crystal	symmetry	case	measured	method	computed minimum direct band gap [eV]
tetragonal HfZrO₄	No. 119	-	-	HSE06@PBE	6.242
B1 RbH	-	-	band gap = 4.91 eV (powder, optical transmission)	PBE+D3(BJ)	2.886
(010) orthorhombic InAl₂P₃ surface	No. 44	t_film = 17.8 Å	-	hybrid DFT (HSE06)	2.359
monoclinic In₃GaTe₂Se₂	No. 8	two-dimensional crystal, 1 layer thick	-	r2SCAN+D4	1.593
(112̄0) trigonal InGaAlP₃ surface	No. 156	t_film = 5.9 Å	-	DFT-LDA	0.615
monoclinic ZrSnS₄	No. 10	-	-	hybrid DFT (HSE06)	1.314
(001) monoclinic SnGeSi surface	No. 12	10.6 Å thick hydrogen-passivated film	-	DFT (PBE)	0.945
(0001) ilmenite-type LiNbO₃ surface	No. 148	t_film = 18.9 Å	bulk LiNbO3 (R3c): smallest direct gap = 4.0 eV (single crystal, 298 K, direct transition)	DFT (PBEsol)	3.969
CsMgCl₃	-	(112̄0) slab, film thickness ~7 Å, plane indexed on the ordered lattice, I replacing the outermost Cl atoms	-	PBEsol+D3(BJ)	3.498
vacancy-ordered double perovskite Rb2SnBr6	Fm-3m	(111) surface, 18.4 Å film	-	HSE06@PBE	2.466
monoclinic SnBiSbTe₄	No. 12	-	-	HSE06@PBE	0.640
2H-WSSe	P63mc	-	WSSe (alloy, P63/mmc): optical gap = 1.77 eV (1 layer, micro-photoluminescence peak)	hybrid DFT (HSE06)	2.202
GeSb2Te4	R3m	-	-	DFT-LDA	0.198
rhombohedral CdGeBr₆	No. 146	two-dimensional crystal, N = 3 layers	-	HSE06@PBE	2.479
(112̄0) rhombohedral SnGeSSe surface	No. 160	t_film = 8.0 Å	-	DFT-LDA	0.785
(010) orthorhombic AgTlSe surface	No. 62	t_film = 11.5 Å	-	PBE0@PBE	2.238